First-principles data

Pt2AuZn3 (P4/mmm), external pressure of 4.5 GPa by r2SCAN+D3(BJ)-ATM => mean density of states in a window of roughly ±0.2 eV centred on EF 0.245 states/eV per atom
AgBO2 (Cc) by DFT (r2SCAN) (remark: doubtful: two programs disagree under PBEsol) => a 4.278 Å
MnZnSe2 (R-3m) by DFT (PBEsol) (remark: not the ground state) => lowest optical-branch frequency at the BZ center (negative for an imaginary mode) 56.41 cm⁻¹
MgTe (R-3m), -2% [11-20] uniaxial strain by vdW-DF => cell volume per atom 36 Å³ per atom; vs lab value: unstrained MgTe (P63mc): volume 33.00 Å³/atom (diffraction)
Cd2HgS2Se (P1) by hybrid DFT (HSE06) => a 4.095 Å, unit-cell parameter b 7.282 Å, unit cell dimension c 10.37 Å, density 6.571 g/cm^3, mean distance to the closest neighbouring atom 2.478 Å
WTiS3Te (P3m1) by rVV10 => heat of formation -0.8 eV/atom
AlSiTe3 (C2/m) by DFT-LDA => heat of formation -0.3 eV/atom
SnSi3 (Cmcm), -3% equibiaxial strain in (001), other strain components zero by DFT (PBEsol) => calculated band gap 0.0 eV
TaSi2C3 (P3m1), -1% [0001] uniaxial strain by AM05 => mean density of states in a window of roughly ±0.2 eV centred on EF 0.380 states/eV per atom, total energy per atom referenced to zero strain 1.407 meV/atom, axial stress under uniaxial loading (tensile positive) -4.035 GPa
Mg3Zn3SeTe5 (P3m1) by DFT (PBEsol) => cell volume per atom 29 Å³ per atom
LaSnSbS6 (P312) by DFT (PBEsol) => heat of formation -0.7 eV/atom
Co2PtPdSi2 (P4mm) by PET-OMat-S (machine-learned potential) => bulk modulus B 192 GPa
FrAu2CuSe2 (C2/m), -2% [010] uniaxial strain by DSH => calculated smallest direct gap 3.389 eV
Al4As3Sb (P3m1) by SG4 => speed of sound (shear waves, polycrystal) 2.927 km s⁻¹, θD from the mean sound velocity 335.9 K
Li2AlRhO4 (P2/m) by DFT (r2SCAN) => density 4.939 g/cm^3, mean distance to the closest neighbouring atom 1.985 Å, a 5.034 Å, unit-cell parameter b 2.899 Å, unit cell dimension c 5.085 Å, lattice parameter β (conventional cell) 109.7 °
Sr4GeTe5 (I4/mmm), constrained to the Sr4SnTe5 lattice by sX-LDA => calculated smallest direct gap 1.475 eV
MgSbO2F (P2_1/m) by rVV10 (remark: without LO-TO splitting) => top zone-centre optical mode 638 cm⁻¹
LaBiFe2O6 (R32) by DFT (PBEsol) => mean density of states in a window of roughly ±0.4 eV centred on EF 0.579 states/eV per atom, spin polarisation near the Fermi level -61.96 %, highest spin moment of any atom 2.568 μB
CsK3S2 (P-4m2) by MACE-MPA-0 (machine-learned potential) => Hill-averaged shear modulus GH 7.44 GPa, aggregate Young's modulus Y (VRH) 19.45 GPa, elastic modulus C11 26.60 GPa, elastic modulus C12 14.53 GPa, elastic modulus C13 8.79 GPa, elastic modulus C33 33.20 GPa
SnGe3O8 (Immm) by r2SCAN0 => calculated band gap 4.9 eV
CdHgZn4S6 (P3m1) by DFT (r2SCAN) => lowest optical-branch frequency at the BZ center (negative for an imaginary mode) 22.57 cm⁻¹
BaAg2SiS3Se (P1) by TM => calculated band gap 0.9 eV
tetragonal CHN (I4mm), external pressure of 4.5 GPa by HSE06+D3 => a 3.825 Å, unit cell dimension c 4.132 Å, density 1.484 g/cm^3, mean distance to the closest neighbouring atom 1.104 Å, min. C–1NN distance 1.082 Å, distance from C to its farthest first-shell neighbor 1.148 Å; vs lab value: CHN (phase I (tetragonal, high-temperature), I4mm) at ambient pressure: a = 4.63, c = 4.34 Å (diffraction)
Mo3Sn (P4/mmm) by AM05 => mean density of states in a window of roughly ±0.2 eV centred on EF 1.075 states/eV per atom, ⟨vF⟩ 3.745 10⁵ m/s